* Li2HfMoO6 in R3: r2SCAN (remark: doubtful: it includes the strain energy of another functional's geometry) formation energy -2.63 eV/atom
* Ni$_{2}$Fe$_{2}$Mn in No. 107, +2% strain applied along the [001] axis: PBE lattice parameter a 2.462 Å, c lattice constant 17.96 Å, theoretical density 8.668 g/cm³, mean nearest-neighbour distance 2.435 Å, shortest bond length from Fe to its first coordination sphere 2.395 Å, maximum first-shell Fe–neighbour separation r$_{max}$ 2.541 Å
* PtNiTe2 in R3m: PBE+D3(BJ) atomic volume 20.6 Å^3/atom
* Ga$_{4}$Cu$_{3}$Ba in No. 123, +1.5% biaxial (001) strain at constant perpendicular cell length: WC DOS within ~0.2 eV of E$_{F}$ 0.447 states/eV per atom
* spinel-type Al$_{2}$HgSe$_{4}$: PET-OMAD-S (machine-learned potential) atomic volume 22.7 Å^3/atom [measured: Al2HgSe4 (I-4): volume = 24.99 Å³/atom (diffraction)]
* AlAs, +2.25% biaxial (001) strain at constant perpendicular cell length: GFN1-xTB (tight binding) ΔE vs. the undeformed cell 9.078 meV per atom, mean biaxial stress (tension positive) 2.870 GPa
* ordered SnS$_{0.5}$Se$_{1.5}$ in No. 156: PBE+D3(BJ) formation energy -0.40 eV/atom
* hcp Y in P63/mmc, +2.4% biaxial strain in the (0001) plane: MEAM (force field) ΔE vs. the undeformed cell 9.624 meV per atom, mean biaxial stress (tension positive) 1.860 GPa
* Ti$_{4}$HfS$_{3}$Se$_{7}$ in No. 156: PBE+D3(BJ) atomic volume 20.4 Å^3/atom
* Mg$_{3}$GeO$_{4}$ in No. 65: MACE-MPA-0 (machine-learned potential) lowest zone-centre optic mode frequency (negative when imaginary) -80.52 cm⁻¹
* KFeF3 in P4/mmm, at 1.5 GPa: HSE06 magnetization M 0.00 μ_B/atom
* LaGaAlSb3 in P3m1: PBE+D3(BJ) (remark: doubtful: it includes the strain energy of another functional's geometry) formation energy -0.17 eV/atom
* rocksalt LaAs: PBEsol Voigt–Reuss–Hill shear modulus 42.38 GPa, modulus of elasticity (Hill average) 106.2 GPa, elastic modulus C$_{11}$ 170.0 GPa, elastic modulus C$_{12}$ 22.33 GPa, elastic modulus C$_{44}$ 28.72 GPa
* TiS in No. 187, -2% strain applied along the [0001] axis: PET-OMAD-S (machine-learned potential) ΔE vs. the undeformed cell 4.997 meV per atom, σ$_{uniaxial}$ (tensile > 0) -5.712 GPa
* ordered MoSe$_{1.5}$Te$_{0.5}$ in No. 156: GW (G0W0@PBE) (remark: doubtful) theoretical E$_{g}$ (direct) 1.575 eV [measured: MoSe1.5Te0.5 (alloy, P63/mmc): optical gap = 1.42 eV (1 layer, photoluminescence peak)]
* Mn$_{2}$CaSb$_{2}$ in No. 164, biaxial ε$_{∥}$ = -0.8%, (0001) plane: PBEsol highest spin moment of any atom 3.630 μB, ΔE vs. the undeformed cell 0.854 meV per atom, mean biaxial stress (tension positive) -0.579 GPa [measured: Mn2CaSb2 (P-3m1): ordered moment = 3.38 μB (for Mn, by neutron diffraction, on a powder, where another study found 2.8 μB)]